Computed values

SevenNet-l3i5+D3(BJ) (machine-learned potential) gives 3R-MoSSe (space group R3m) (under uniaxial strain of +1% in the [11-20] direction) (remark: without LO-TO splitting) a highest Γ-point phonon frequency of 415 1/cm. Experiment gives MoSSe (P3m1) a highest zone-centre phonon of 442 cm⁻¹ (film, 1 layer, 10 K, Raman). DFT-PBEsol predicts that Ge<sub>2</sub>PbSi (space group P-4m2) (remark: without LO-TO splitting) has a highest Γ-point phonon frequency of 347 1/cm. Stillinger-Weber (force field) predicts that SeTeZn<sub>2</sub> (space group P3m1) (remark: without LO-TO splitting) has a highest Γ-point phonon frequency of 314 1/cm. PET-MAD-S 1.6 (machine-learned potential) gives AlLuNbZr (space group Pmm2) (remark: without LO-TO splitting) a highest Γ-point phonon frequency of 265 1/cm. DFT-PBE gives TlGaSSe (space group R3m) (remark: without LO-TO splitting) a highest Γ-point phonon frequency of 243 1/cm. DFT-PBEsol predicts that KMgH3 (space group Pm-3m) (remark: without LO-TO splitting) has a highest Γ-point phonon frequency of 1221 1/cm. MACE-MPA-0 (machine-learned potential) gives BaO<sub>6</sub>Sc<sub>2</sub>Zr (space group R32) (remark: without LO-TO splitting) a highest Γ-point phonon frequency of 704 1/cm. MACE-MPA-0+D3(BJ) (machine-learned potential) gives ScSb3SeTe5 (space group Cm) (remark: doubtful: it relaxed to a cell whose proportions differ from the given one's by over 8%; without LO-TO splitting) a highest Γ-point phonon frequency of 191 1/cm. DFT-PBEsol gives Al4SbPAs2 (space group Pm) (remark: without LO-TO splitting) a highest Γ-point phonon frequency of 402 1/cm. DFT (LDA) gives F<sub>5</sub>Ge<sub>2</sub>O (space group C2/m) (remark: without LO-TO splitting) a highest Γ-point phonon frequency of 804 1/cm. PET-OMAD-S (machine-learned potential) gives H<sub>3</sub>KNb (space group Pm-3m) (biaxial ε<sub>∥</sub> = -2%, (111) plane) (remark: without LO-TO splitting) a highest Γ-point phonon frequency of 1428 1/cm. PET-MAD-S 1.6 (machine-learned potential) gives Sc2CN (space group P4/mmm) (remark: without LO-TO splitting) a highest Γ-point phonon frequency of 508 1/cm. DFT-PBE gives Al<sub>2</sub>InN<sub>4</sub>Sc (space group P3m1) (remark: without LO-TO splitting) a highest Γ-point phonon frequency of 770 1/cm. r2SCAN+D3(BJ)-ATM gives rock-salt CaO (space group Fm-3m) (+3% biaxial strain in the (001) plane) (remark: without LO-TO splitting) a highest Γ-point phonon frequency of 331 1/cm. In the lab, unstrained CaO (Fm-3m) shows a highest zone-centre phonon of 311 cm⁻¹. SevenNet-l3i5 (machine-learned potential) gives Mg2ZrTiO6 (space group P4/mmm) (remark: without LO-TO splitting) a highest Γ-point phonon frequency of 886 1/cm. DFT-PBEsol predicts that BaSrTi2O6 (space group P4mm) (remark: without LO-TO splitting) has a highest Γ-point phonon frequency of 748 1/cm. DFT (LDA) predicts that INaO<sub>4</sub> (space group I4<sub>1</sub>/a) (under uniaxial strain of +2.4% in the [110] direction) (remark: without LO-TO splitting) has a highest Γ-point phonon frequency of 824 1/cm. When unstrained INaO4 (I41/a) is measured, the highest zone-centre phonon is 847.3 cm⁻¹ (powder, 293 K, Raman). DFT-PBEsol gives Hg<sub>4</sub>MgS<sub>5</sub> (space group I-4m2) (remark: without LO-TO splitting) a highest Γ-point phonon frequency of 344 1/cm. DFT-PBEsol predicts that MoNb (space group Pm-3m) (remark: without LO-TO splitting) has a highest Γ-point phonon frequency of 258 1/cm. DFT-PBEsol gives Pb2TiSnO6 (space group Fm-3m) (on the lattice of Ba2TiSnO6) (remark: without LO-TO splitting) a highest Γ-point phonon frequency of 741 1/cm. DFT-PBE predicts that Ge3Sb4 (space group Fd-3m) (remark: without LO-TO splitting) has a highest Γ-point phonon frequency of 175 1/cm. DFT-PBEsol predicts that zinc-blende CdO (biaxial ε<sub>∥</sub> = -2%, (110) plane) (remark: without LO-TO splitting) has a highest Γ-point phonon frequency of 361 1/cm. When unstrained CdO (rocksalt, Fm-3m) is measured, the highest zone-centre phonon is 262 cm⁻¹ (infrared measurements). PET-OMat-S (machine-learned potential) predicts that rutile O<sub>2</sub>Pb (under uniaxial strain of +0.8% in the [110] direction) (remark: without LO-TO splitting) has a highest Γ-point phonon frequency of 566 1/cm. In the lab, unstrained O2Pb (P42/mnm) shows a highest zone-centre phonon of 653 cm⁻¹ (Raman). Stillinger-Weber (force field) predicts that SSeZn<sub>2</sub> (space group P-4m2) (remark: without LO-TO splitting) has a highest Γ-point phonon frequency of 441 1/cm.